Q: What does DFT (r2SCAN) give for TiVGe2 (Pmmm)?
A: The volume is 15.1 Å³ per atom.

Q: What does DFT (PBEsol) give for tetragonal Mo₂HfCN₂ (No. 139)?
A: The volume is 10.6 Å³ per atom.

Task: estimate the TPSS result for orthorhombic Sr₂BiTaO₆ (No. 25).
Answer: calculated band gap 1.90 eV

Task: estimate the PET-OMat-S (machine-learned potential) result for cubic SnF₂ (No. 225).
Answer: volume 17.1 Å³ per atom
Experimentally, SnF2 (P212121) has a volume of 18.11 Å³/atom (diffraction).

Q: What does r2SCAN+rVV10 give for a sheet of In4Te2SeS (+1.5% uniaxial strain along a shortest lattice vector, other dimensions held) (remark: doubtful)?
A: The electron affinity is 4.31 eV.

Q: What does MACE-MPA-0 (machine-learned potential) give for tetragonal Sn₂InTaO₆ (No. 123) (remark: without LO-TO splitting)?
A: The top optical phonon is 714 cm⁻¹.

Q: What does DFT (PBE) give for trigonal MnRuCo₂Pb₂ (No. 164) (+0.75% uniaxial strain along [1-100])?
A: The volume is 16.0 Å³ per atom.

Q: What does DFT (r2SCAN) give for triclinic Sr₂CrN₃ (No. 2) (at 6 GPa)?
A: The volume is 14.8 Å³ per atom.
In experiments on Sr2CrN3 (P-1) at ambient pressure, the volume is 15.60 Å³/atom (173 K, diffraction).

Q: What does DFT (PBEsol) give for SiO2 (C2221) (-1.5% biaxial strain in the (100) plane) (remark: doubtful)?
A: The hole mass (harmonic mean over directions) is 2.496 m_e.

Q: What does HSE06@PBE give for hexagonal MgTe (No. 186)?
A: The calculated smallest direct gap is 3.255 eV.
Experiment gives MgTe (F-43m) a band gap of 3.67 eV (2 K).

Q: What does WC give for rhombohedral Zr₂W₂C₃ (No. 160) (remark: doubtful: it includes the strain energy of another functional's geometry)?
A: The energy of formation is -0.55 eV per atom.

Q: What does DFT (LDA) give for orthorhombic MgZnCu (No. 74) (+2.4% uniaxial strain along [100]) (remark: doubtful)?
A: The mean transverse strain is -0.514 %.

Task: estimate the HSEsol result for a two-dimensional (2D) nanosheet of In₂GaSc₃S₉ (remark: doubtful).
Answer: ionization potential 7.82 eV

Task: estimate the hybrid DFT (HSE06) result for a two-dimensional (2D) nanosheet of GeO.
Answer: calculated band gap 4.16 eV

Q: What does PET-MAD-S 1.6 (machine-learned potential) give for orthorhombic Ru₃Pt (No. 44)?
A: The energy of formation is 0.04 eV per atom.

Task: estimate the PBE+D3(BJ) result for hexagonal AlP₅N₆ (No. 187).
Answer: volume 12.7 Å³ per atom